Simulation summary

VLi3S4 (space group #215) by BLYP => mean atomic volume 28 Å³ per atom
AlScGa4In2O12 (space group #1) by MACE-MPA-0 (machine-learned potential) (remark: doubtful: it relaxed to a cell whose proportions differ from the given one's by over 8%) => mean atomic volume 12 Å³ per atom
CrTiN2 (space group #123) by MACE-MPA-0 (machine-learned potential) => mean atomic volume 9 Å³ per atom
awaruite (Ni3Fe) by MEAM (force field) => mean atomic volume 11 Å³ per atom [experiment: volume = 11.14 Å³/atom (diffraction)]
ordered Na0.5Li0.5AlSe2 (space group #20) by PBEsol => mean atomic volume 25 Å³ per atom
InCd3 (space group #166) by MACE-MPA-0 (machine-learned potential) (remark: doubtful: it relaxed to a cell whose proportions differ from the given one's by over 8%) => mean atomic volume 24 Å³ per atom
chalcopyrite GaCuSe2 by PBE => mean atomic volume 23 Å³ per atom [experiment: volume = 21.76 Å³/atom (293 K, diffraction)]
ordered W0.5Mo0.5N (space group #44) by PBE => mean atomic volume 10 Å³ per atom
NbTiGe4 (space group #22) by r²SCAN => mean atomic volume 16 Å³ per atom
ZrCaS3 (space group #155) by PBE => mean atomic volume 24 Å³ per atom
ordered HfS0.5Se1.5 (space group #6) by PET-MAD-S 1.6+D3(BJ) (machine-learned potential) => mean atomic volume 25 Å³ per atom
BiSbTe3 (space group #11) by PET-OMat-S+D3(BJ) (machine-learned potential) => mean atomic volume 33 Å³ per atom
Ti2ZrN3 (space group #15) by LDA => mean atomic volume 10 Å³ per atom
rock-salt KCl (space group #225) by PBE => mean atomic volume 32 Å³ per atom [experiment: volume = 30.94 Å³/atom (diffraction)]
ordered Mg0.5Zn0.5O (space group #156) by MACE-MPA-0+D3(BJ) (machine-learned potential) => mean atomic volume 12 Å³ per atom
ordered LiGaSe1.5S0.5 (space group #8) by PBEsol => mean atomic volume 22 Å³ per atom
ferroelectric LiTaO3 (space group R3c) by PBE => mean atomic volume 11 Å³ per atom [experiment: volume = 10.57 Å³/atom (293 K, diffraction)]
ordered Sc0.25In0.75N (space group #221) by LAK => mean atomic volume 13 Å³ per atom
L10 CuNi (space group #123) by WC => mean atomic volume 11 Å³ per atom
In3GaP4 (space group P-43m) by PET-OMat-S (machine-learned potential) => mean atomic volume 25 Å³ per atom
PtBa2H6 (space group #64) by PBEsol => mean atomic volume 14 Å³ per atom
1T-TiSe2 by PBE+D3(BJ) => mean atomic volume 21 Å³ per atom [experiment: volume = 21.80 Å³/atom (diffraction)]
ordered In0.5Ga0.5S0.75Te0.25 (space group #8) by PET-OMAD-S+D3(BJ) (machine-learned potential) => mean atomic volume 25 Å³ per atom
SnHfSi2O8 (space group #82) by PBEsol => mean atomic volume 10 Å³ per atom
InAl3Sc2N6 (space group #1) by PBE => mean atomic volume 13 Å³ per atom
MoTaW14 (space group #121) by EAM (force field) => mean atomic volume 17 Å³ per atom
ordered Ti2Ta0.5Nb0.5Ru3 (space group #38) by PBEsol => mean atomic volume 15 Å³ per atom
MoAs2 (space group #12) by PBEsol => mean atomic volume 17 Å³ per atom [experiment: MoAs2 (C2): volume = 16.77 Å³/atom (diffraction)]
GaSc2N3 (space group #71) by PBEsol => mean atomic volume 11 Å³ per atom
AlInGa6P2As6 (space group Cm) by LDA => mean atomic volume 22 Å³ per atom
GaMnGe (space group #129) by PBE => mean atomic volume 15 Å³ per atom
NbZr2TiSi4 (space group Pm) by PET-OMAD-S (machine-learned potential) => mean atomic volume 16 Å³ per atom